Calculated properties

Within SevenNet-l3i5 (machine-learned potential), rhombohedral Cs$_2$ZrBr$_3$I$_3$ (R3m) is found to have a volume of 43.9 Å³/atom. Within DFT-PBEsol, fluorite-type CoSi2 (Fm-3m) (+1.5% biaxial strain in the (001) plane, other dimensions held) is found to have a density of states within about 0.2 eV of the Fermi level of 0.352 states/eV per atom, a mean Fermi velocity of 7.314 10⁵ m/s and an energy relative to the unstrained cell of 7.391 meV/atom. L12 Fe$_3$Pt (uniaxial strain ε = -2% along [001]) was studied in MEAM (force field), where its volume equals 12.6 Å³/atom. Experiment gives unstrained Fe3Pt (Pm-3m) a volume of 12.97 Å³/atom (diffraction). Within DFT-PBE, orthorhombic AuCuIn (Cmcm) is found to have a lattice constant a of 3.263 Å, a lattice constant b of 14.36 Å, a lattice constant c of 4.519 Å, a density of 11.77 g/cm³, a mean distance to the nearest neighbour of 2.764 Å and a shortest distance from Cu to its first shell of neighbours of 2.750 Å. orthorhombic GdPt$_2$AgZn$_2$ (Imm2) ((001) biaxial strain, ε$_∥$ = +2.4%, ε$_⊥$ = 0) was studied in DFT-PBE, where its density of states within about 0.2 eV of the Fermi level equals 0.441 states/eV per atom, its spin polarisation near the Fermi level equals -13.23 %, its largest spin moment on one atom equals 6.803 μB, its energy relative to the unstrained cell equals 15.33 meV/atom and its mean in-plane stress, positive in tension equals 5.600 GPa. tetragonal RuFe$_2$Pd (P4/mmm) was studied in DFT-PBEsol (remark: doubtful), where its lattice constant a equals 3.010 Å, its lattice constant c equals 5.715 Å, its density equals 10.24 g/cm³ and its mean distance to the nearest neighbour equals 2.550 Å. monoclinic SnGe (Cm) (under biaxial strain of -1% in the (001) plane) was studied in DFT-PBE, where its longest distance from Ge to its first shell of neighbours equals 3.383 Å and its strain normal to the (001) plane equals 1.059 %. orthorhombic NiAg$_2$ (Immm) was studied in DFT-PBE, where its volume equals 15.6 Å³/atom. Within DFT-PBEsol, hexagonal ScAuGe (P6$_3$mc) (remark: doubtful: it includes the strain energy of another functional's geometry) is found to have a formation energy of -0.80 eV/atom. Within DFT-PBEsol, rhombohedral Ge$_3$Si (R3m) (under +1.2% shear between [0001] and [11-20]) is found to have a calculated smallest direct gap of 0.313 eV. Within PW91, rhombohedral Li$_2$NbSbO$_6$ (R3) (remark: doubtful: it includes the strain energy of another functional's geometry) is found to have a formation energy of -2.03 eV/atom. Within PBE0@PBE, monoclinic Ge$_3$Si$_5$ (Cm) (uniaxial strain ε = -0.75% along [100]) is found to have a calculated smallest direct gap of 2.056 eV. monoclinic Mo$_4$S$_3$Te$_5$ (Pm) (under biaxial strain of +3% in the (001) plane) was studied in vdW-DF-cx, where its density of states within about 0.4 eV of the Fermi level equals 0.403 states/eV per atom. Within DFT-PBEsol, rhombohedral LiAgSnNi$_3$O$_8$ (R3m) is found to have a density of 5.967 g/cm³, a mean distance to the nearest neighbour of 1.945 Å, a lattice constant a of 5.844 Å, a lattice constant c of 15.18 Å and a mean distance from the Sn site to its 6 nearest neighbours of 2.096 Å. Within LAK, tetragonal Ge$_2$SiC (P-4m2) (under biaxial strain of +1% in the (100) plane) is found to have a density of states within about 0.2 eV of the Fermi level of 0.020 states/eV per atom, an energy relative to the unstrained cell of 2.839 meV/atom and a mean in-plane stress, positive in tension of 2.401 GPa. Within SCAN, rhombohedral SnGeN$_2$ (R-3m) is found to have a calculated band gap of 0.00 eV. Within BLYP, fluorite-type SnO$_2$ (Fm-3m) is found to have a density of states within about 0.2 eV of the Fermi level of 0.049 states/eV per atom. Within PET-OMAD-S (machine-learned potential), monoclinic Cd$_4$S$_2$SeTe (Pm) is found to have a lowest optical phonon at the zone centre (negative if imaginary) of 25.90 cm⁻¹. orthorhombic RbAlF$_4$ (Pmmn) was studied in DFT (r2SCAN), where its energy relative to the P4/mbm structure equals -0.78 meV/atom. Sc3InN4 (C2/m) (C2/m order with 38% unlike pairs) was studied in DFT-PBE, where its energy relative to the C2/m order with 46% unlike pairs equals -1.120 meV/atom. monoclinic HfSnS$_2$Se$_2$ (Pm) (under biaxial strain of +1.6% in the (100) plane) was studied in PET-OMAD-S+D3(BJ) (machine-learned potential), where its energy relative to the unstrained cell equals 4.641 meV/atom and its mean in-plane stress, positive in tension equals 2.014 GPa. Within DFT-PBE, theta-Al$_2$O$_3$ (C2/m) (uniaxially strained by +1% along [010], zero transverse strain) is found to have a lowest optical phonon at the zone centre (negative if imaginary) of 191.1 cm⁻¹. Within HSE06@PBE, rhombohedral Ge$_3$Hf$_3$N$_8$ (R3) is found to have a calculated smallest direct gap of 2.323 eV. TlScS2 (P63/mmc) (+2% biaxial strain in the (0001) plane) was studied in DFT (LDA), where its energy relative to the unstrained cell equals 6.078 meV/atom and its mean in-plane stress, positive in tension equals 2.200 GPa.